Calculated properties

Experiment gives Mg2Pb (Fm-3m) a shear modulus of 28.3 GPa, a Young's modulus of 68.2 GPa, a Poisson's ratio of 0.21, a C11 of 71.7 GPa and a C12 of 22.1 GPa. Calculations on antifluorite magnesium plumbide with BLYP yield an isotropic modulus of rigidity of 21.3 GPa, an aggregate Young's modulus of 51.7 GPa, a Poisson coefficient ν in the isotropic approximation of 0.212, a stiffness matrix element C11 of 53.2 GPa, a stiffness matrix element C12 of 18.3 GPa and a stiffness matrix element C13 of 18.3 GPa.

With optB88-vdW, we obtain for hydroxyl topaz (Al2SiO4(OH)2) in Pnma, No. 62 an a of 9.023 Å, a lattice constant b of 8.588 Å and a c-axis lattice parameter of 4.693 Å.

With B3LYP, we obtain for Ca2InNbO6 in P21/c, No. 14 (remark: of the electrons alone, at long wavelengths) an optical refractive index of 2.04 and a birefringence Δn of 0.0218.

Calculations on Na2CdSnS4 in C2, No. 5 (r2SCAN+rVV10 optimized structure) with LC-ωPBE yield a calculated smallest direct gap of 7.91 eV.

Calculations on CoCO3 in R-3c with r2SCAN+D4 yield a stiffness matrix element C33 of 166 GPa, a stiffness matrix element C44 of 56.1 GPa and a stiffness matrix element C66 of 74.8 GPa.

With DFT-r2SCAN, we obtain for HfB2O5 in P21/c a calculated E_gap of 5.01 eV.

Calculations on Tl2TeBr6 in P4/mnc, No. 128 with optB86b-vdW yield a heat of formation of -0.62 eV atom⁻¹.

In experiments on HgSe (F-43m), the shear modulus is 14.8 GPa (isotropic average of measured elastic constants), the Poisson's ratio is 0.361 (isotropic average of measured elastic constants), the C11 is 69 GPa (0 K, 10 MHz ultrasonic pulse-echo) and the C12 is 51 GPa (single crystal). With rev-vdW-DF2, we obtain for tiemannite (mercury selenide) an isotropic modulus of rigidity of 12.0 GPa, an aggregate Young's modulus of 33.0 GPa, a Poisson coefficient ν in the isotropic approximation of 0.380, a stiffness matrix element C11 of 54.0 GPa, a stiffness matrix element C12 of 42.0 GPa and a stiffness matrix element C13 of 42.0 GPa.

In the lab, MgB4 (Pnma) shows a = 5.464, b = 4.428, c = 7.472 Å (diffraction, on the paper's own axes). Calculations on magnesium tetraboride in Pnma, No. 62 with BLYP yield an a of 5.595 Å, a lattice constant b of 4.411 Å and a c-axis lattice parameter of 7.370 Å.

Experimentally, TlPbI3 (Cmcm) has a = 4.625, b = 14.885, c = 11.857 Å (diffraction, on the paper's own axes). With vdW-DF2, we obtain for thallium lead iodide in Cmcm, No. 63 an a of 4.813 Å, a lattice constant b of 15.694 Å and a c-axis lattice parameter of 12.313 Å.

Measurements on Cs2ZnGe3Se8 (P212121) find a band gap of 2.31 eV (orthorhombic). Calculations on Cs2ZnGe3Se8 in P212121 with optB86b-vdW yield a calculated E_gap of 1.18 eV.

With DFT-PBE, we obtain for full-Heusler Co2FeGe an average volume per atom of 11.8 Å³/atom.

With BLYP, we obtain for K4Nb2S11 in Pca21 a calculated E_gap of 1.44 eV.

Experiment gives ZnTe (F-43m) a band gap of 2.26 eV (298 K). Calculations on zinc telluride with r2SCAN-L yield a calculated smallest direct gap of 1.57 eV.

In the lab, AlAs (F-43m) shows a volume of 22.67 Å³/atom (diffraction). Calculations on aluminum arsenide with DFT (LDA) yield an average volume per atom of 22.3 Å³/atom.

With r2SCAN0, we obtain for C14 ScMn2 a heat of formation of -0.03 eV atom⁻¹.

Experimentally, MgS (Fm-3m) has a static permittivity of 11 (rock salt). Calculations on rock-salt magnesium sulfide in Fm-3m, No. 225 with RPBE yield an ε(0) of 17.6.

Calculations on copper diphosphide in P21/c, No. 14 (using the r²SCAN-relaxed structure) with PBE0 yield a calculated smallest direct gap of 2.21 eV.

In experiments on GeI2 (P-3m1), the band gap is 2.59 eV (optical measurement). Calculations on 1T-germanium diiodide with HSE06, corrected for spin-orbit coupling yield a calculated smallest direct gap of 2.75 eV.

With BEEF-vdW, we obtain for O'3-sodium nickel oxide a heat of formation of -1.15 eV atom⁻¹.

With r2SCAN+D3, we obtain for Cs2Hg3S4 in Ibam, No. 72 a heat of formation of -0.75 eV atom⁻¹.

Calculations on cubic perovskite potassium cobalt fluoride with optB86b-vdW yield a calculated smallest direct gap of 0.56 eV.

When PtCu3 (Pm-3m) is measured, the formation enthalpy is -43.19 kJ/mol (powder, direct synthesis calorimetry). With optB86b-vdW, we obtain for PtCu3 in Pm-3m, No. 221 a heat of formation of -0.14 eV atom⁻¹.

Experimentally, Ti2SnC (P63/mmc) has a bulk modulus of 152 GPa (MAX phase). Calculations on titanium tin carbide MAX phase in P63/mmc, No. 194 with DFT-r2SCAN yield a bulk modulus K of 146 GPa.

As measured, CoTiO3 (R-3) has a formation enthalpy of -1207 kJ/mol, or -2.5027 eV/atom (298 K). With r2SCAN+D3, we obtain for ilmenite cobalt(II) titanate a heat of formation of -2.48 eV atom⁻¹.

As measured, BaI2 (Pnma) has a = 8.922, b = 5.304, c = 10.695 Å (quoted from Brackett et al., on the paper's own axes). Calculations on cotunnite-type barium iodide with optB88-vdW yield an a of 8.894 Å, a lattice constant b of 5.289 Å and a c-axis lattice parameter of 10.719 Å.

As measured, InVO4 (Cmcm) has a volume of 13.53 Å³/atom (diffraction). Calculations on indium vanadate-III with BLYP yield an average volume per atom of 14.7 Å³/atom.

Experiment gives Na2B4O7 (P-1) a volume of 10.13 Å³/atom (diffraction). Calculations on alpha-anhydrous borax in P-1, No. 2 with PET-OMATPES (a learned potential that was trained on r2SCAN), at its own relaxed structure and not DFT's yield an average volume per atom of 11.1 Å³/atom.

Calculations on cesium silver bismuth bromide double perovskite with DFT-r2SCAN (remark: the highest of several) yield a zone-centre longitudinal optic mode frequency of 174 cm⁻¹.

With SCAN, we obtain for Be in P63/mmc (remark: without LO-TO splitting) a top zone-centre optical mode of 692 cm⁻¹.

When As2S3 (phase not stated) is measured, the smallest direct gap is 2.9 eV (single crystal, 10 K, strong direct-transition edge, optical absorption). Calculations on orpiment (arsenic(III) sulfide) (r2SCAN+rVV10 optimized structure) with PBE0 yield a calculated smallest direct gap of 3.64 eV.

Experiment gives NiO (Fm-3m) a volume of 9.08 Å³/atom (diffraction). Calculations on rock-salt nickel(II) oxide with r2SCANh yield an average volume per atom of 9.0 Å³/atom.